First-principles data

Ni6VNb in C2/m, -1% [001] uniaxial strain; PBEsol; theoretical E_gap 0.00 eV
MoReO6 in Pmm2, ε = -4.5% along [010], all other strain components zero; PBE; theoretical E_gap 0.00 eV
ScLiBa2O4 in P4/mmm, (001) in-plane biaxial strain of +0.5%; PBEsol; theoretical E_gap 1.79 eV
ordered Ga0.5Al0.5Sb in Cm, Cm-ordered, unlike-pair fraction 39%; HSE06@PBE; theoretical E_gap 1.14 eV
ScBN2 in P-3m1; r2SCAN; theoretical E_gap 0.00 eV
CuRu2 in Fm-3m, at the lattice parameters of Al2Cu; r2SCAN; theoretical E_gap 0.00 eV
silicon(IV) oxide in I41/amd; HSE06@PBE; theoretical E_gap 8.19 eV; vs observed: SiO2 (amorphous, fused silica): band gap = 8.9 eV
TaMoTe4 in P-6m2, (0001) in-plane biaxial strain of +1%; PBEsol; theoretical E_gap 0.00 eV
ordered W0.5Mo0.5Te2 in Pmma, +1% [001] uniaxial strain; LDA (VWN); theoretical E_gap 0.75 eV
Ga2InN3 in Cm, -3% [010] uniaxial strain; HSE06@PBE; theoretical E_gap 1.66 eV
Bi2Mg2Ca in P-3m1, -0.5% [1-100] uniaxial strain; PBE; theoretical E_gap 0.56 eV
In2GeSiO7 in Cm, +2% biaxial strain in (010), no Poisson relaxation; PBEsol; theoretical E_gap 2.14 eV
BiNbLi2O6 in R3, R3-ordered, unlike-pair fraction 46%; HSE06; theoretical E_gap 2.83 eV
strontium hydride fluoride in F-43m; GW (G0W0 from PBE); theoretical E_gap 7.49 eV
ScSnSbTe4, 2D sheet; PBEsol+SOC; theoretical E_gap 0.21 eV
InNbO4 in P-4m2; GW (G0W0 from PBE); theoretical E_gap 3.04 eV
antiperovskite GaMn3C in Pm-3m, at the lattice parameters of Mn3GaN; PBE; theoretical E_gap 0.00 eV
ordered InSe0.5S0.5 in P-6m2, (0001) in-plane biaxial strain of +1.6%; LDA (remark: doubtful: the gap is so narrow that the bands may be crossed or inverted); theoretical E_gap 0.06 eV
Sn6Cu5Pt in C2/m, (001) in-plane biaxial strain of +3%; PBEsol; theoretical E_gap 0.00 eV
ordered GaP0.5As0.5 in P3m1, (10-10) in-plane biaxial strain of -3%; HSE06@PBE; theoretical E_gap 1.26 eV; vs observed: unstrained GaP0.5As0.5 (alloy, F-43m): band gap = 2.0 eV (300 K)
Ni2Cu3 in C2/m, -2% uniaxial strain along [100]; LDA; theoretical E_gap 0.00 eV
elemental phosphorus in Cmce, (010) in-plane biaxial strain of +2.4%; PBE+D3(BJ); theoretical E_gap 0.00 eV; vs observed: unstrained P (orthorhombic black phosphorus (A17), Cmce): band gap = 0.28 eV (optical spectroscopy)
TaLiF3 in P63/mmc, -2.4% [1-100] uniaxial strain; PBEsol; theoretical E_gap 0.00 eV
Y6ScInN8 in P2/m; PBEsol; theoretical E_gap 0.41 eV
Sc2GeHfO7 in Cm; LDA; theoretical E_gap 4.46 eV
Mg2HgSeTe2 in I-4m2, +2.4% biaxial strain in the (001) plane; PBEsol; theoretical E_gap 0.73 eV
zirconium(IV) silicate in Cmmm; revPBE; theoretical E_gap 1.53 eV; vs observed: ZrSiO4 (I41/amd): band gap = 7.1 eV (estimate from synchrotron-excited luminescence spectra)
Li2SeO in P-6m2; revPBE+D3(BJ); theoretical E_gap 0.00 eV
ordered W0.5Mo0.5Se0.25Te1.75 in P3m1, (0001) in-plane biaxial strain of -1%; HSE06@PBE; theoretical E_gap 0.96 eV
titanium(IV) oxide in P3221; PBE0; theoretical E_gap 5.63 eV; vs observed: TiO2 (anatase, I41/amd): band gap = 3.2 eV (bulk value)
ordered Ba0.75Sr0.25O in Pm-3m, ε = +4.5% along [001], all other strain components zero; HSE06@PBE; theoretical E_gap 3.63 eV
ordered CsCl0.6Br0.4 in Cmmm, -1% [010] uniaxial strain; PBE0@PBE; theoretical E_gap 6.88 eV